Computed values

When orthorhombic BOsTa (Pmma) is calculated with r²SCAN, harmonic, the lowest optical phonon at Γ (negative if imaginary) by r2SCAN is 88 cm⁻¹, the highest phonon at Γ without the LO shift by r2SCAN is 588 cm⁻¹, the lowest phonon among the waves that double the cell (negative if imaginary) by r2SCAN is -84 cm⁻¹, the most imaginary phonon (negative, or 0 if there is none) by r2SCAN is -84 cm⁻¹ and the top of the phonon spectrum by r2SCAN is 675 cm⁻¹. When AlVO4-type aluminium orthophosphate is calculated with r²SCAN, harmonic, the lowest optical phonon at Γ (negative if imaginary) by r2SCAN is 113 cm⁻¹, the highest phonon at Γ without the LO shift by r2SCAN is 1281 cm⁻¹, the lowest phonon among the waves that double the cell (negative if imaginary) by r2SCAN is 81 cm⁻¹, the most imaginary phonon (negative, or 0 if there is none) by r2SCAN is 0 cm⁻¹, the top of the phonon spectrum by r2SCAN is 1337 cm⁻¹ and the mean phonon frequency by r2SCAN is 556 cm⁻¹. When orthorhombic C2NiSc (Amm2) is calculated with r²SCAN, harmonic, the lowest optical phonon at Γ (negative if imaginary) by r2SCAN is 218 cm⁻¹, the highest phonon at Γ without the LO shift by r2SCAN is 1387 cm⁻¹, the lowest phonon among the waves that double the cell (negative if imaginary) by r2SCAN is -77 cm⁻¹, the most imaginary phonon (negative, or 0 if there is none) by r2SCAN is -77 cm⁻¹ and the top of the phonon spectrum by r2SCAN is 1387 cm⁻¹. When monoclinic trilead bis(orthophosphate) (Pb3(PO4)2) (C2/c) is calculated with r²SCAN, harmonic, the lowest optical phonon at Γ (negative if imaginary) by r2SCAN is 33 cm⁻¹, the highest phonon at Γ without the LO shift by r2SCAN is 1053 cm⁻¹, the lowest phonon among the waves that double the cell (negative if imaginary) by r2SCAN is 16 cm⁻¹, the most imaginary phonon (negative, or 0 if there is none) by r2SCAN is 0 cm⁻¹, the top of the phonon spectrum by r2SCAN is 1100 cm⁻¹ and the mean phonon frequency by r2SCAN is 395 cm⁻¹. We ran r²SCAN, harmonic on rhombohedral silver indium disulfide (AgInS2) (R-3m) (element: Ag) and found that its lowest optical phonon at Γ (negative if imaginary) by r2SCAN is 62 cm⁻¹, its highest phonon at Γ without the LO shift by r2SCAN is 279 cm⁻¹, its lowest phonon among the waves that double the cell (negative if imaginary) by r2SCAN is 29 cm⁻¹, its most imaginary phonon (negative, or 0 if there is none) by r2SCAN is 0 cm⁻¹, its top of the phonon spectrum by r2SCAN is 295 cm⁻¹ and its mean phonon frequency by r2SCAN is 148 cm⁻¹. When Y3ThH6 (R-3m) is calculated with r²SCAN, harmonic, the lowest optical phonon at Γ (negative if imaginary) by r2SCAN is 66 cm⁻¹, the highest phonon at Γ without the LO shift by r2SCAN is 1140 cm⁻¹, the lowest phonon among the waves that double the cell (negative if imaginary) by r2SCAN is 34 cm⁻¹, the most imaginary phonon (negative, or 0 if there is none) by r2SCAN is 0 cm⁻¹, the top of the phonon spectrum by r2SCAN is 1144 cm⁻¹ and the mean phonon frequency by r2SCAN is 669 cm⁻¹. We ran r²SCAN, harmonic on monoclinic magnesium metasilicate (MgSiO3) (C2/m) and found that its lowest optical phonon at Γ (negative if imaginary) by r2SCAN is 175 cm⁻¹, its highest phonon at Γ without the LO shift by r2SCAN is 1011 cm⁻¹, its lowest phonon among the waves that double the cell (negative if imaginary) by r2SCAN is 72 cm⁻¹, its most imaginary phonon (negative, or 0 if there is none) by r2SCAN is 0 cm⁻¹, its top of the phonon spectrum by r2SCAN is 1129 cm⁻¹ and its mean phonon frequency by r2SCAN is 488 cm⁻¹. Measurements on MgSiO3 (R-3) find a highest zone-centre phonon of 802 cm⁻¹ (powder, 293 K, Raman spectroscopy). When Ru9Be3O4 (P3m1) is calculated with r²SCAN, harmonic, the lowest optical phonon at Γ (negative if imaginary) by r2SCAN is 46 cm⁻¹, the highest phonon at Γ without the LO shift by r2SCAN is 956 cm⁻¹, the lowest phonon among the waves that double the cell (negative if imaginary) by r2SCAN is 21 cm⁻¹, the most imaginary phonon (negative, or 0 if there is none) by r2SCAN is 0 cm⁻¹, the top of the phonon spectrum by r2SCAN is 1017 cm⁻¹ and the mean phonon frequency by r2SCAN is 370 cm⁻¹. We ran r²SCAN, harmonic on monoclinic As3O12Rb3Y2 (C2/c) and found that its lowest optical phonon at Γ (negative if imaginary) by r2SCAN is -32 cm⁻¹, its highest phonon at Γ without the LO shift by r2SCAN is 902 cm⁻¹, its lowest phonon among the waves that double the cell (negative if imaginary) by r2SCAN is -32 cm⁻¹, its most imaginary phonon (negative, or 0 if there is none) by r2SCAN is -32 cm⁻¹ and its top of the phonon spectrum by r2SCAN is 913 cm⁻¹. We ran r²SCAN, harmonic on orthorhombic Li4MgMnN4 (Pmmn) and found that its lowest optical phonon at Γ (negative if imaginary) by r2SCAN is 153 cm⁻¹, its highest phonon at Γ without the LO shift by r2SCAN is 858 cm⁻¹, its lowest phonon among the waves that double the cell (negative if imaginary) by r2SCAN is 90 cm⁻¹, its most imaginary phonon (negative, or 0 if there is none) by r2SCAN is 0 cm⁻¹, its top of the phonon spectrum by r2SCAN is 866 cm⁻¹ and its mean phonon frequency by r2SCAN is 432 cm⁻¹. When rhombohedral AlCu3Ga4N4V12 (R3) is calculated with r²SCAN, harmonic, the lowest optical phonon at Γ (negative if imaginary) by r2SCAN is 132 cm⁻¹, the highest phonon at Γ without the LO shift by r2SCAN is 636 cm⁻¹, the lowest phonon among the waves that double the cell (negative if imaginary) by r2SCAN is 101 cm⁻¹, the most imaginary phonon (negative, or 0 if there is none) by r2SCAN is 0 cm⁻¹, the top of the phonon spectrum by r2SCAN is 636 cm⁻¹ and the mean phonon frequency by r2SCAN is 296 cm⁻¹. When monoclinic AlO6Ti3 (P2/c) is calculated with r²SCAN, harmonic, the lowest optical phonon at Γ (negative if imaginary) by r2SCAN is 99 cm⁻¹, the highest phonon at Γ without the LO shift by r2SCAN is 755 cm⁻¹, the lowest phonon among the waves that double the cell (negative if imaginary) by r2SCAN is 49 cm⁻¹, the most imaginary phonon (negative, or 0 if there is none) by r2SCAN is 0 cm⁻¹, the top of the phonon spectrum by r2SCAN is 755 cm⁻¹ and the mean phonon frequency by r2SCAN is 396 cm⁻¹. We ran r²SCAN, harmonic on monoclinic strontium acetylide (SrC2) (P2/c) and found that its lowest optical phonon at Γ (negative if imaginary) by r2SCAN is 28 cm⁻¹, its highest phonon at Γ without the LO shift by r2SCAN is 1936 cm⁻¹, its lowest phonon among the waves that double the cell (negative if imaginary) by r2SCAN is 13 cm⁻¹, its most imaginary phonon (negative, or 0 if there is none) by r2SCAN is 0 cm⁻¹, its top of the phonon spectrum by r2SCAN is 1990 cm⁻¹ and its mean phonon frequency by r2SCAN is 462 cm⁻¹. As measured, SrC2 (I4/mmm) has a highest zone-centre phonon of 1852 cm⁻¹ (Raman). When LiB2C5N (Pnma) is calculated with r²SCAN+rVV10, harmonic, the lowest optical phonon at Γ (negative if imaginary) by r2SCAN is 39 cm⁻¹, the highest phonon at Γ without the LO shift by r2SCAN is 1541 cm⁻¹, the lowest phonon among the waves that double the cell (negative if imaginary) by r2SCAN is 24 cm⁻¹, the most imaginary phonon (negative, or 0 if there is none) by r2SCAN is 0 cm⁻¹, the top of the phonon spectrum by r2SCAN is 1559 cm⁻¹ and the mean phonon frequency by r2SCAN is 803 cm⁻¹. When InVO4 (I41/a) is calculated with r²SCAN, harmonic, the lowest optical phonon at Γ (negative if imaginary) by r2SCAN is 131 cm⁻¹, the highest phonon at Γ without the LO shift by r2SCAN is 833 cm⁻¹, the lowest phonon among the waves that double the cell (negative if imaginary) by r2SCAN is 58 cm⁻¹, the most imaginary phonon (negative, or 0 if there is none) by r2SCAN is 0 cm⁻¹, the top of the phonon spectrum by r2SCAN is 902 cm⁻¹ and the mean phonon frequency by r2SCAN is 380 cm⁻¹. Experiment gives InVO4 (Cmcm) a highest zone-centre phonon of 918 cm⁻¹ (Raman). We ran r²SCAN, harmonic on tetragonal Be4N2O3Si (I-4m2) and found that its lowest optical phonon at Γ (negative if imaginary) by r2SCAN is 252 cm⁻¹, its highest phonon at Γ without the LO shift by r2SCAN is 1052 cm⁻¹, its lowest phonon among the waves that double the cell (negative if imaginary) by r2SCAN is 133 cm⁻¹, its most imaginary phonon (negative, or 0 if there is none) by r2SCAN is 0 cm⁻¹, its top of the phonon spectrum by r2SCAN is 1100 cm⁻¹ and its mean phonon frequency by r2SCAN is 626 cm⁻¹. We ran r²SCAN, harmonic on cubic C2GaSc6Zn (Fm-3m) and found that its lowest optical phonon at Γ (negative if imaginary) by r2SCAN is -38 cm⁻¹, its highest phonon at Γ without the LO shift by r2SCAN is 555 cm⁻¹, its lowest phonon among the waves that double the cell (negative if imaginary) by r2SCAN is 30 cm⁻¹, its most imaginary phonon (negative, or 0 if there is none) by r2SCAN is -38 cm⁻¹ and its top of the phonon spectrum by r2SCAN is 558 cm⁻¹. When MgZn3S4 (I4/mmm) is calculated with r²SCAN, harmonic, the lowest optical phonon at Γ (negative if imaginary) by r2SCAN is 53 cm⁻¹, the highest phonon at Γ without the LO shift by r2SCAN is 314 cm⁻¹, the lowest phonon among the waves that double the cell (negative if imaginary) by r2SCAN is -119 cm⁻¹, the most imaginary phonon (negative, or 0 if there is none) by r2SCAN is -119 cm⁻¹ and the top of the phonon spectrum by r2SCAN is 327 cm⁻¹. When rhombohedral niobium dioxide fluoride (NbO2F) (R-3m) is calculated with r²SCAN, harmonic, the lowest optical phonon at Γ (negative if imaginary) by r2SCAN is -51 cm⁻¹, the highest phonon at Γ without the LO shift by r2SCAN is 1026 cm⁻¹, the lowest phonon among the waves that double the cell (negative if imaginary) by r2SCAN is -60 cm⁻¹, the most imaginary phonon (negative, or 0 if there is none) by r2SCAN is -60 cm⁻¹ and the top of the phonon spectrum by r2SCAN is 1037 cm⁻¹. We ran r²SCAN+rVV10, harmonic on cubic CsPa2RbTe6 (Fm-3m) and found that its lowest optical phonon at Γ (negative if imaginary) by r2SCAN is -20 cm⁻¹, its highest phonon at Γ without the LO shift by r2SCAN is 189 cm⁻¹, its lowest phonon among the waves that double the cell (negative if imaginary) by r2SCAN is -17 cm⁻¹, its most imaginary phonon (negative, or 0 if there is none) by r2SCAN is -20 cm⁻¹ and its top of the phonon spectrum by r2SCAN is 201 cm⁻¹. When cubic As4Hf3Ni3 (I-43d) is calculated with r²SCAN+rVV10, harmonic, the lowest optical phonon at Γ (negative if imaginary) by r2SCAN is 81 cm⁻¹, the highest phonon at Γ without the LO shift by r2SCAN is 308 cm⁻¹, the lowest phonon among the waves that double the cell (negative if imaginary) by r2SCAN is 62 cm⁻¹, the most imaginary phonon (negative, or 0 if there is none) by r2SCAN is 0 cm⁻¹, the top of the phonon spectrum by r2SCAN is 308 cm⁻¹ and the mean phonon frequency by r2SCAN is 176 cm⁻¹. We ran r²SCAN+rVV10, harmonic on orthorhombic phosphoric anhydride (P2O5) (Pnma) and found that its lowest optical phonon at Γ (negative if imaginary) by r2SCAN is 27 cm⁻¹, its highest phonon at Γ without the LO shift by r2SCAN is 1429 cm⁻¹, its lowest phonon among the waves that double the cell (negative if imaginary) by r2SCAN is 22 cm⁻¹ and its top of the phonon spectrum by r2SCAN is 1429 cm⁻¹. We ran r²SCAN, harmonic on cubic As12CaFe4 (Im-3) and found that its lowest optical phonon at Γ (negative if imaginary) by r2SCAN is 52 cm⁻¹, its highest phonon at Γ without the LO shift by r2SCAN is 306 cm⁻¹, its lowest phonon among the waves that double the cell (negative if imaginary) by r2SCAN is -52 cm⁻¹, its most imaginary phonon (negative, or 0 if there is none) by r2SCAN is -52 cm⁻¹ and its top of the phonon spectrum by r2SCAN is 306 cm⁻¹. We ran r²SCAN+rVV10, harmonic on orthorhombic barium monoselenide (BaSe) (Cmcm) and found that its lowest optical phonon at Γ (negative if imaginary) by r2SCAN is -17 cm⁻¹, its highest phonon at Γ without the LO shift by r2SCAN is 148 cm⁻¹, its lowest phonon among the waves that double the cell (negative if imaginary) by r2SCAN is -17 cm⁻¹, its most imaginary phonon (negative, or 0 if there is none) by r2SCAN is -17 cm⁻¹ and its top of the phonon spectrum by r2SCAN is 183 cm⁻¹. In the lab, BaSe (Fm-3m) shows a highest zone-centre phonon of 100 cm⁻¹ (infrared reflection TO mode).